Computed values

Within rVV10, HgSnSe (space group #67) ((001) plane strained biaxially by -2%) (remark: without LO-TO splitting) is found to have a highest-frequency Γ mode without LO–TO splitting of 129 cm⁻¹.
Within r²SCAN, NaCd2InSeS3 (space group #8) is found to have an average ε_∞ of 5.031 and an isotropically averaged refractive index n(λ → ∞) of 2.243.
In3Al2P2Bi3 (space group #160) was studied in r²SCAN+SOC, where its average DOS within approximately ±0.2 eV of the Fermi level equals 0.057 states/eV per atom.
TiTa4Mo (space group #12) was studied in GGA-PBEsol (remark: without LO-TO splitting), where its highest-frequency Γ mode without LO–TO splitting equals 239 cm⁻¹.
Within GGA-PBEsol, Rb3OI (space group #221) is found to have an elastic stiffness coefficient c44 of 9.75 GPa, a Voigt-Reuss-Hill Poisson ratio ν_VRH of 0.237, a polycrystalline longitudinal elastic wave velocity v_l of 2.949 km/s, a shear sound speed (polycrystalline) of 1.732 km/s and a Debye temperature from elastic constants of 176.6 K.
Within GGA-PBEsol, Cu4PtAl5 (space group #123) is found to have an average DOS within approximately ±0.2 eV of the Fermi level of 0.248 states/eV per atom.
Within HSE, L12 Ni3Fe (under uniaxial strain of -3% in the [110] direction) is found to have an atomic volume of 11 Å³/atom. When unstrained Ni3Fe (Pm-3m) is measured, the volume is 11.14 Å³/atom (diffraction).
Cu2OSe (space group #9) was studied in r²SCAN+rVV10, where its average DOS within approximately ±0.2 eV of the Fermi level equals 0.855 states/eV per atom.
LiRu (space group #187) was studied in GGA-PBEsol, where its resistivity–mean free path product in the basal plane equals 3.612 10⁻¹⁶ Ω m² and its ρ_0λ along c equals 697.3 10⁻¹⁶ Ω m².
InGa3AsSb3 (space group #8) (under an applied pressure of 6 GPa) was studied in r²SCAN, where its average DOS within approximately ±0.2 eV of the Fermi level equals 0.332 states/eV per atom.
Within MACE-MPA-0 (machine-learned potential), Si2CGe (space group #42) (-2.4% [001] uniaxial strain, lateral dimensions fixed) is found to have a strain energy E_s of 3.410 meV per atom and a uniaxial normal stress (compression negative) of -2.936 GPa.
Within PET-OMat-S+D3(BJ) (machine-learned potential), P2Se (space group P21/m) is found to have a softest optical mode frequency at q = 0 (negative if unstable) of 77.85 cm⁻¹.
Within rVV10, Mg2Cu3S4Te (space group #160) (under uniaxial strain of +1.5% in the [0001] direction) is found to have an average DOS within approximately ±0.2 eV of the Fermi level of 0.649 states/eV per atom.
Rb2Sc2F4Br3Cl (space group #107) ((001) plane strained biaxially by -1.5%) was studied in r²SCAN, where its softest optical mode frequency at q = 0 (negative if unstable) equals -46.49 cm⁻¹, its average ε_∞ equals 2.783, its isotropically averaged refractive index n(λ → ∞) equals 1.668 and its birefringence (n_e − n_o) equals 0.167.
Within MS-PBEl, Ga4Ge2TeSe (space group #82) (remark: doubtful: the gap is so narrow that the bands may be inverted) is found to have a conduction-band effective mass of 0.02 m0.
Within GGA-PBEsol, VPd5 (space group #65) is found to have an atomic volume of 14 Å³/atom.
ordered Zn0.75Hg0.25Sn2 (space group #221) was studied in LDA, where its enthalpy of formation equals 0.1 eV per atom.
YScN2 (space group #156) was studied in r²SCAN, where its conduction-band effective mass equals 0.22 m0.
ZrTa2Ge2Si4 (space group #21) was studied in GGA-PBEsol, where its atomic volume equals 15 Å³/atom.
TiCuB (space group P-3m1) was studied in GGA-PBEsol, where its resistivity–mean free path product in the basal plane equals 13.46 10⁻¹⁶ Ω m², its ρ_0λ along c equals 53.61 10⁻¹⁶ Ω m², its Voigt-Reuss-Hill Poisson ratio ν_VRH equals 0.281, its polycrystalline longitudinal elastic wave velocity v_l equals 6.804 km/s, its shear sound speed (polycrystalline) equals 3.753 km/s and its Debye temperature from elastic constants equals 554.1 K.
LiF2H (space group #194) was studied in LDA, where its calculated minimum direct energy gap equals 8.036 eV.
Within GGA-PBEsol, ordered Cs1.5K0.5S (space group #115) is found to have a softest optical mode frequency at q = 0 (negative if unstable) of 38.29 cm⁻¹, an average ε_∞ of 3.555, an orientation-averaged phonon thermal conductivity at room temperature of 0.640 W/m-K, an in-plane (⊥ c) lattice thermal conductivity at room temperature of 0.663 W/m-K, a c-axis lattice thermal conductivity at room temperature of 0.594 W/m-K and a mean phonon thermal conductivity κ_ph at room temperature, excluding phonon-isotope scattering of 0.640 W/m-K.
Li2ZnSiS2Te2 (space group C2) was studied in GGA-PBEsol, where its static dielectric constant equals 9.
RbAlPH (space group P63mc) was studied in GGA-PBEsol, where its hole effective mass (harmonic mean over directions) equals 0.958 m0.